Computed values

PBE+D3(BJ) run on Al5P4As in No. 82, -1.2% uniaxial strain along [001] finished: atomic volume = 21 Å³ per atom
r2SCAN meta-GGA run on Pt4SiHf3 in No. 6 finished: atomic volume = 18 Å³ per atom
PBE+rVV10L run on CdSrHg2 in Fm-3m finished: atomic volume = 26 Å³ per atom
GGA-PBEsol run on Fe3Ni2 in Fmmm, -0.5% biaxial strain in the (001) plane finished: atomic volume = 11 Å³ per atom
GGA-PBEsol run on SnGeTe2 in No. 123 finished: atomic volume = 28 Å³ per atom
GGA-PBEsol run on tantalum molybdenum tungsten arsenide TaMo2WAs6 in No. 8, -1.5% uniaxial strain along [010] finished: atomic volume = 17 Å³ per atom
PET-OMat-S (machine-learned potential) run on Zn2SSe in No. 156, at 1.5 GPa finished: atomic volume = 21 Å³ per atom
GGA-PBE run on WMoO6 in P4/mmm finished: atomic volume = 14 Å³ per atom
rigid-ion Morse (force field) run on SnGeTi2O8 in Pmmm, +1.6% uniaxial strain along [001] finished: atomic volume = 11 Å³ per atom
MACE-MPA-0 (machine-learned potential) run on B2 MgAu, at 8 GPa finished: atomic volume = 17 Å³ per atom; vs observed: MgAu (Pm-3m) at ambient pressure: volume 17.48 Å³/atom (diffraction)
GGA-PBE run on GeSi3O8 in No. 12, +1.5% biaxial strain in the (010) plane finished: atomic volume = 9 Å³ per atom
MACE-MPA-0 (machine-learned potential) run on titanium indium nitride TiInN2 in No. 12, +1% uniaxial strain along [010] finished: atomic volume = 11 Å³ per atom
GGA-PBE run on lead hafnium titanium oxide Pb2HfTiO6 in No. 123, at 15 GPa finished: atomic volume = 12 Å³ per atom
GGA-PBEsol run on CuAlNF in No. 156 finished: atomic volume = 12 Å³ per atom
PET-OMat-S (machine-learned potential) run on hafnium titanium vanadium oxide HfTiV2O8 in No. 44, +0.8% biaxial strain in the (001) plane finished: atomic volume = 11 Å³ per atom
GGA-PBE run on ZrTi3Si4 in Cmc21, +3% biaxial strain in the (100) plane finished: atomic volume = 16 Å³ per atom
SevenNet-l3i5 (machine-learned potential) run on CrGe2S3 in No. 71, +1.2% uniaxial strain along [001] (remark: doubtful: it relaxed to a cell whose proportions differ from the given one's by over 8%) finished: atomic volume = 19 Å³ per atom
r²SCAN+rVV10 run on rock-salt ScAs in Fm-3m finished: atomic volume = 20 Å³ per atom; vs observed: volume 20.39 Å³/atom (diffraction)
PET-OMat-S (machine-learned potential) run on lithium magnesium manganese oxide LiMg6MnO8 in No. 123, -1% biaxial strain in the (100) plane finished: atomic volume = 9 Å³ per atom
PET-MAD-S 1.6+D3(BJ) (machine-learned potential) run on La4HfTi3O14 in R-3m, -3.6% biaxial strain in the (0001) plane finished: atomic volume = 13 Å³ per atom
PBE+D3(BJ) run on VWSe2Te2 in No. 156 finished: atomic volume = 22 Å³ per atom
PET-OMat-S (machine-learned potential) run on Mn-Ru compound MnRu3 in No. 123 finished: atomic volume = 13 Å³ per atom
AM05 run on tungsten molybdenum nitride WMo3N4 in No. 64 (remark: doubtful: the cells may differ in a second way, such as a distortion that only some of them made, so their differences needn't come from the stated change) finished: atomic volume = 10 Å³ per atom
DFT-LDA run on Hf-Co compound HfCo2 in No. 227, at 6 GPa finished: atomic volume = 12 Å³ per atom; vs observed: HfCo2 (Fd-3m) at ambient pressure: volume 13.68 Å³/atom (diffraction)